Simulation summary

Cd$_{4}$ZnSTe$_{4}$ [R3m, rhombohedral], biaxially strained by -1.5% in the (11$\bar{2}$0) plane
functional: Stillinger-Weber (force field)
volume: 30.3 A^3/atom

Pd$_{5}$ZnP [P4/mmm, tetragonal]
functional: r2SCAN
volume: 14.7 A^3/atom

MgCd$_{2}$HgSSe$_{3}$ [Pm, monoclinic]
functional: r2SCAN+SOC
volume: 27.4 A^3/atom

In4PSb3 [R3m]
functional: HSE12s
volume: 32.5 A^3/atom

YScGe$_{2}$O$_{7}$ [C2, monoclinic], biaxially strained by -2.4% in the (001) plane
functional: PBEsol
volume: 12.7 A^3/atom

RhPdZnAl [P4mm, tetragonal], under uniaxial strain of +3% in the [110] direction
functional: SOGGA
volume: 13.5 A^3/atom

TlHTe [P$\bar{1}$, triclinic]
functional: rVV10
remark: doubtful: it relaxed to a cell whose proportions differ from the given one's by over 8%
volume: 30.0 A^3/atom

MgSiSb$_{2}$ [I$\bar{4}$2d, tetragonal]
functional: HSE06
volume: 30.1 A^3/atom

HfTi2Zn [P4/mmm]
functional: r2SCAN
volume: 17.3 A^3/atom

VW$_{3}$CN$_{3}$ [P$\bar{6}$m2, hexagonal]
functional: SCAN
volume: 9.8 A^3/atom

Y$_{4}$Ga$_{3}$Si [Cm, monoclinic]
functional: LDA
volume: 21.9 A^3/atom

Sr2HfS4 [I4/mmm]
functional: PBEsol
volume: 25.1 A^3/atom

MgIn$_{2}$S$_{4}$ [I$\bar{4}$2m, tetragonal]
functional: r2SCAN
volume: 25.4 A^3/atom
expt.: MgIn2S4 (Fd-3m): volume = 21.80 Å³/atom (diffraction)

Zn2Ge [Fm-3m]
functional: r2SCAN-L
volume: 17.9 A^3/atom

TiSSe [P$\bar{3}$m1, trigonal]
functional: HSE06+D3(BJ)
volume: 19.1 A^3/atom

Ir3Pd [R-3m]
functional: PBEsol
volume: 14.2 A^3/atom

Cs$_{2}$TlVSe$_{4}$ [I$\bar{4}$2m, tetragonal]
functional: HSE06
volume: 36.7 A^3/atom

Zr$_{2}$As [P4/nmm, tetragonal]
functional: PBEsol
volume: 19.2 A^3/atom

Ba$_{2}$NiGe [R3m, rhombohedral]
functional: r2SCAN
volume: 36.4 A^3/atom

Ta$_{3}$Sn$_{2}$PbSe$_{6}$ [P$\bar{6}$2m, hexagonal]
functional: MS-PBEl
volume: 24.0 A^3/atom

Y$_{2}$Se$_{3}$ [C2/m, monoclinic], biaxially strained by -3% in the (001) plane
functional: r2SCAN
volume: 27.8 A^3/atom

Ti$_{3}$Ir [Fm$\bar{3}$m, cubic]
functional: MACE-MPA-0 (machine-learned potential)
volume: 15.5 A^3/atom
expt.: Ti3Ir (Pm-3n): volume = 15.64 Å³/atom (diffraction)

HfTaZrSi$_{6}$ [P2, monoclinic]
functional: r2SCAN+D3(BJ)
volume: 15.3 A^3/atom

PrPdSn [P-62m]
functional: r2SCAN
volume: 23.2 A^3/atom
expt.: PrPdSn (Pnma): volume = 23.26 Å³/atom (diffraction)